Calculated properties

crystal & space group & method & mean atomic volume [Å³/atom] & measured \\
\hline
monoclinic Si4C3Sn & Cm, #8 & GFN1-xTB (tight binding) & 14.3 & - \\
Rb2PdTe2 & Immm & SevenNet-l3i5 (machine-learned potential) & 36.4 & - \\
3R-MoSSe & R3m & MACE-MPA-0+D3(BJ) (machine-learned potential) & 18.6 & - \\
hexagonal Co-Zn compound CoZn & P-6m2, #187 & GGA-PBEsol & 11.6 & - \\
tetragonal Rh-Pt compound RhPt & P4/mmm, #123 & GGA-PBEsol & 14.3 & - \\
rhombohedral ordered Mg0.5Zn0.5Se & R3m, #160 & PET-OMAD-S+D3(BJ) (machine-learned potential) & 23.4 & - \\
CoNiSi2 & Pmm2 & GGA-PBEsol & 11.1 & - \\
rock-salt niobium carbide & - & DFT-LDA & 10.9 & volume 11.16 Å³/atom (diffraction) \\
tetragonal Zn3PbSn2As6 (zinc lead tin arsenide) & P-4m2, #115 & GGA-PBE & 26.8 & - \\
rhombohedral CdHfO3 (cadmium hafnate) & R3c, #161 & DFT-LDA & 12.3 & - \\
4H(b)-tantalum diselenide & - & r2SCAN+D3(BJ) & 21.9 & volume 21.67 Å³/atom (diffraction) \\
AlBP2 & P-4m2 & GGA-PBEsol & 15.7 & - \\
rock-salt tin arsenide & - & SevenNet-0 (machine-learned potential) & 24.7 & - \\
orthorhombic Ag5PS4Cl2 & Amm2, #38 & GGA-PBE & 22.1 & volume 21.53 Å³/atom (diffraction) \\
monoclinic Bi2S3 (bismuth sulfide) & C2/m, #12 & PET-OMat-S+D3(BJ) (machine-learned potential) & 25.5 & Bi2S3 (Pnma): volume 24.91 Å³/atom (diffraction) \\
RbGdS2 & R-3m & GGA-PBEsol & 27.0 & volume 27.92 Å³/atom (293 K, diffraction) \\
cubic WO3 (tungsten trioxide) & Pm-3m, #221 & GGA-PBEsol & 13.7 & WO3 (P21/c): volume 13.22 Å³/atom (diffraction) \\
ZrSnS2Se2 & Cm & PBE+D3(BJ) & 23.8 & - \\
monoclinic CoNi3GeSi3 & Pm, #6 & GGA-PBEsol & 12.0 & - \\
PtNiSi & F-43m & PET-OMat-S (machine-learned potential) & 14.1 & - \\
orthorhombic Ni2InSb (nickel indium antimonide) & Pmn21, #31 & AM05 & 16.1 & - \\
trigonal Ga6PN5 & P31m, #157 & MACE-MPA-0 (machine-learned potential) & 13.0 & - \\
alpha-titanium monoxide & - & SevenNet-0 (machine-learned potential) & 10.8 & volume 10.80 Å³/atom (diffraction) \\
β-germanium nitride & P63/m, #176 & PET-OMAD-S+D3(BJ) (machine-learned potential) & 12.2 & - \\